Simulation summary

## β-nickel monoaluminide
PBE results
unit cell dimension a: 2.892 Å
mass per unit volume: 5.882 g/cm^3
mean nearest-neighbour distance: 2.504 Å
d_min(Ni–first shell): 2.504 Å
maximum distance from Ni to its first-shell neighbors: 2.504 Å
measured: a = 2.881 Å (B2), density = 5.86 g/cm³

## tetragonal F2 Hf1 N2 Zr1 [P-4m2, no. 115], [110] axis strained uniaxially by +2%
PBEsol results
unit cell dimension a: 3.655 Å
unit-cell parameter c: 5.110 Å
mass per unit volume: 8.167 g/cm^3
mean nearest-neighbour distance: 2.222 Å
d_min(N–first shell): 2.229 Å
maximum distance from N to its first-shell neighbors: 2.231 Å

## MgCo6Ge6 [P6/mmm]
r2SCAN results
unit cell dimension a: 5.018 Å
unit-cell parameter c: 7.608 Å
mass per unit volume: 8.143 g/cm^3
mean nearest-neighbour distance: 2.417 Å
measured: a = 5.071, c = 7.745 Å (diffraction)

## monoclinic S1 Se1 Sn1 [P21/m, no. 11], biaxially strained by -1.6% in the (100) plane
PBE+D3(BJ) results
unit cell dimension a: 5.999 Å
b: 3.697 Å
unit-cell parameter c: 6.389 Å
mass per unit volume: 5.385 g/cm^3
mean nearest-neighbour distance: 2.617 Å
d_min(Sn–first shell): 2.580 Å

## monoclinic selenium monosulfide [P2, no. 3], at a pressure of 3 GPa
PBE+D3(BJ) results
unit cell dimension a: 4.839 Å
b: 3.831 Å
mass per unit volume: 4.419 g/cm^3
mean nearest-neighbour distance: 2.219 Å
maximum distance from S to its first-shell neighbors: 2.318 Å
volume change: -11.95 %
measured: SeS (phase not stated) at ambient pressure: density = 3.29 g/cm³

## tetragonal La2 Li1 Ni1 Sb4 [P-4m2, no. 115]
PBE results
unit cell dimension a: 4.459 Å
unit-cell parameter c: 10.12 Å
mass per unit volume: 6.854 g/cm^3
mean nearest-neighbour distance: 2.929 Å
d_min(Ni–first shell): 2.622 Å
maximum distance from Ni to its first-shell neighbors: 2.622 Å

## orthorhombic Mo2 Pt1 Rh1 [Pmm2, no. 25], biaxially strained by +1.6% in the (100) plane
PBEsol results
unit cell dimension a: 2.724 Å
b: 4.493 Å
unit-cell parameter c: 4.858 Å
mass per unit volume: 13.69 g/cm^3
mean nearest-neighbour distance: 2.724 Å
d_min(Mo–first shell): 2.724 Å

## SbNiTe3 [C2/m], at 4.5 GPa
rVV10 results
unit cell dimension a: 7.185 Å
b: 12.09 Å
unit-cell parameter c: 6.383 Å
mass per unit volume: 7.100 g/cm^3
mean nearest-neighbour distance: 2.665 Å
mean distance between the Te site and its first-shell neighbors: 2.695 Å

## rhombohedral ordered HgS0.2Se0.8 [R3m, no. 160]
PBEsol results
unit cell dimension a: 4.308 Å
unit-cell parameter c: 52.81 Å
mass per unit volume: 7.927 g/cm^3
mean nearest-neighbour distance: 2.626 Å

## rutile tin dioxide, biaxially strained by +0.75% in the (110) plane
r2SCAN results
unit cell dimension a: 4.777 Å
unit-cell parameter c: 3.232 Å
mass per unit volume: 6.786 g/cm^3
mean nearest-neighbour distance: 2.068 Å
d_min(Sn–first shell): 2.059 Å
maximum distance from Sn to its first-shell neighbors: 2.084 Å
measured: unstrained SnO2 (cassiterite, P42/mnm): density = 6.99 g/cm³ (pure material); unstrained SnO2 (rutile, P42/mnm): a = 4.737, c = 3.186 Å (low temperature)

## trigonal As2 Ge2 Te5 [P-3m1, no. 164]
rev-vdW-DF2 results
unit cell dimension a: 4.149 Å
unit-cell parameter c: 16.68 Å
mass per unit volume: 6.231 g/cm^3
mean nearest-neighbour distance: 2.915 Å
d_min(Te–first shell): 2.857 Å
maximum distance from Te to its first-shell neighbors: 3.029 Å
measured: a = 4.084, c = 17.01 Å (trigonal), density = 6.3 g/cm³ (trigonal, X-ray density)

## hexagonal N2 Sc1 Ta1 [P63/mmc, no. 194]
PBEsol results
unit cell dimension a: 3.048 Å
unit-cell parameter c: 10.52 Å
mass per unit volume: 9.963 g/cm^3
mean nearest-neighbour distance: 2.196 Å
d_min(N–first shell): 2.196 Å
maximum distance from N to its first-shell neighbors: 2.198 Å
measured: a = 3.053, c = 10.569 Å (ScMN2-type (inverse MAX phase), powder X-ray diffraction)